Simulation summary

Task: estimate the GW (G₀W₀@r2SCAN) result for trigonal selenium.
Answer: computed widest gap near the Fermi level 1.274 eV and computed gap between filled and empty levels 1.274 eV
Measurements on it find a band gap of 1.74 eV (hexagonal, 300 K).

Q: What does DFT-HSE06 give for a neutral Mg self-interstitial in MgZn2S3 (P63mc) (simulation box of 36 atoms) (remark: doubtful)?
A: The computed widest gap near the Fermi level is 1.537 eV.

Task: estimate the B3PW91 result for Ba5Nb4O15 (P-3m1).
Answer: computed widest gap near the Fermi level 4.534 eV and computed gap between filled and empty levels 4.534 eV
Experimentally, it has a band gap of 3.78 eV (powder, diffuse reflectance).

Task: estimate the DFT-HSE06 result for a P-for-S substitution (site 1 of 3) in Ag2BiAlS4 (Pmn21) (x_P = 12.5%).
Answer: computed widest gap near the Fermi level 1.498 eV and computed gap between filled and empty levels 0.000 eV